Calculations on tetragonal Sc2VS4Cl2 [I4/mmm] with PET-OMat-S (machine-learned potential) yield a ΔHf of -1.39 eV atom⁻¹. With r²SCAN, we obtain for cubic AgSrLaTeO6 [F-43m] a ΔHf of -1.98 eV atom⁻¹. Calculations on PrVSb3 [Pbcm] with GGA-PBE yield a ΔHf of -0.55 eV atom⁻¹. Calculations on tetragonal LiBGeO4 [I-4] with SevenNet-l3i5+D3(BJ) (machine-learned potential) yield a ΔHf of -2.14 eV atom⁻¹. With GGA-PBEsol, we obtain for rhombohedral In2Al2AsSb3 [R3m] (remark: doubtful: it includes the strain energy of another functional's geometry) a ΔHf of -0.11 eV atom⁻¹. With optB86b-vdW, we obtain for orthorhombic lithium gallium selenide (LiGaSe2) [Ama2] (remark: doubtful: it includes the strain energy of another functional's geometry) a ΔHf of -0.85 eV atom⁻¹. Calculations on monoclinic Sn2GeSi [Pm] with GGA-PBEsol yield a ΔHf of 0.10 eV atom⁻¹. With PBE+U, we obtain for orthorhombic BaCrB3O7 [Cmme] a ΔHf of -2.89 eV atom⁻¹. With GGA-PBE, we obtain for tetragonal MoGeSi [I4mm] a ΔHf of -0.24 eV atom⁻¹. Calculations on β-Si3N4 [P63/m] with r²SCAN+rVV10 yield a ΔHf of -1.34 eV atom⁻¹. When it is measured, the formation enthalpy is -828 kJ/mol (powder, 298.15 K, fluorine combustion calorimetry). Calculations on monoclinic PdRu3GeSi3 [Pm] with GGA-PBEsol yield a ΔHf of -0.56 eV atom⁻¹. With PET-MAD-S 1.6 (machine-learned potential), we obtain for CsCuSnN2 [P-4m2] a ΔHf of 0.34 eV atom⁻¹. Calculations on hexagonal CaCu5 [P6/mmm] with SCAN yield a ΔHf of -0.13 eV atom⁻¹. Calculations on trigonal WMoN2 [P3m1] with GGA-PBE yield a ΔHf of -0.13 eV atom⁻¹. With PBE+D3(BJ), we obtain for Ga2SeS [R3m] a ΔHf of -0.63 eV atom⁻¹. With SevenNet-0 (machine-learned potential), we obtain for cubic BaZnFeH6 [F-43m] a ΔHf of -0.13 eV atom⁻¹.